MgVO2 (P4/m)
functional: HSE06
heat of formation: -2.6 eV per atom

TaV3O10 (P4)
functional: r2SCAN
heat of formation: -2.6 eV per atom

Sr23SiO24 (Pm)
functional: r2SCAN
B0: 85 GPa

NiTi4Te8 (P3m1)
functional: r2SCAN
density: 6.25 g/cc
formation energy ΔEcp relative to the most competing phases: 43 meV/atom
cohesive energy (E_coh): 3.93 eV per atom
Fermi-level density of states: 0.34 per eV per atom

C11b NbSi2 (001) (I4/mmm)
functional: r2SCAN
surface energy per unit area: 1.7 J/m2

SrAl2ThO6 (Fm-3m)
functional: r2SCAN
total magnetic moment per atom: 0.0 μB per atom

GaTiTeSe2Cl (P-3m1)
functional: r2SCAN+D4
rigidity modulus: 14 GPa
modulus of elasticity in tension: 35 GPa

Mg4Zn3O7 (Cmmm)
functional: r2SCAN
cell volume per atom: 9 Å³ per atom

Mg7O6F2 (P-3m1)
functional: r2SCAN
density: 3.42 g/cc
formation energy ΔEcp relative to the most competing phases: 29 meV/atom
cohesive energy (E_coh): 5.17 eV per atom

CsGaSi3P4 (P21/m)
functional: G₀W₀@r2SCAN
calculated Eg^QP (G₀W₀): 2.42 eV

Ag3VO4 (P-43n), (110) surface
functional: r2SCAN
VBM depth below vacuum: 5.6 eV

LiRh4InGa4 (P4/m)
functional: HSE06
calculated VBM–CBM gap: 0.0 eV

Ba8Ta14WTcO48 (C2)
functional: r2SCAN
remark: the magnetic order is undecided
largest local moment: 1.72 μB

Li7BiS2 (102) (I4/mmm)
functional: r2SCAN+rVV10
remark: may be polar
surface energy per unit area: 0.6 J/m2

TiO2 (Pc)
functional: r2SCAN
heat of formation: -3.3 eV per atom
experiment: TiO2 (P42/mnm): formation enthalpy -943.9 kJ/mol, or -3.261 eV/atom (298 K, CODATA review of thermochemical data)

CaCu2ZrO4 (P2/c)
functional: the study of doping limits (r2SCAN, against HSE06's band edges)
p-type doping limit relative to the valence band maximum: 0.00 eV
upper limit of the Fermi level under n-type doping, measured down from the CBM: 1.96 eV

CaPdAl6 (P4/mmm), (101) surface
functional: r2SCAN
WF: 3.7 eV

Hf3W5Se10Cl6F6 (100) (Amm2)
functional: r2SCAN+rVV10
surface energy per unit area: 0.1 J/m2

NbPd2 (Immm)
functional: r2SCAN
B0: 211 GPa

TaNi (P4/nmm)
functional: r2SCAN
rms Fermi velocity: 4.95 10⁵ m/s
a-axis plasma frequency: 5.27 eV
unscreened plasma frequency along b: 5.27 eV
ωp,c: 3.88 eV

DyTm3O6 (R3)
functional: DD-RSH-CAM
remark: 4f levels left out
calculated VBM–CBM gap: 7.4 eV

Cr3Ir2Au2 (I4/mmm)
functional: PBEsol
density: 15.78 g/cc
formation energy ΔEcp relative to the most competing phases: 98 meV/atom
Fermi-level density of states: 0.89 per eV per atom

BiMgSbO6 (P-421m)
functional: HSE06
calculated lowest direct bandgap: 1.64 eV

LiSrCdInSe4 (I-4)
functional: r2SCAN
heat of formation: -1.2 eV per atom

Pt3GaGe5 (Pmn21)
functional: r2SCAN
total magnetic moment per atom: 0.0 μB per atom

Al3(CN2)3N (R3)
functional: r2SCAN
total magnetic moment per atom: 0.0 μB per atom

A-type Y2O3, spin-unpolarized
functional: r2SCAN
cell volume per atom: 14 Å³ per atom
experiment: Y2O3 (Ia-3): volume 14.87 Å³/atom (diffraction)

FeW18S35 (P3m1)
functional: r2SCAN+rVV10
density: 7.71 g/cc
formation energy ΔEcp relative to the most competing phases: 51 meV/atom
cohesive energy (E_coh): 5.72 eV per atom

NaMg2InTe4 (102) (I-42m)
functional: r2SCAN+rVV10
surface energy per unit area: 0.4 J/m2

SrCdHf2O6 (R-3)
functional: r2SCAN, for its lowest face
specific surface energy: 0.73 J/m2
surface ionization energy: 6.05 eV

V4C3Te (P63/mmc)
functional: r2SCAN
heat of formation: -0.4 eV per atom

HgMoO4 (100) (C2/c), on: cation
functional: r2SCAN+U
H2O adsorption energy at a metal or metalloid cation site: -0.65 eV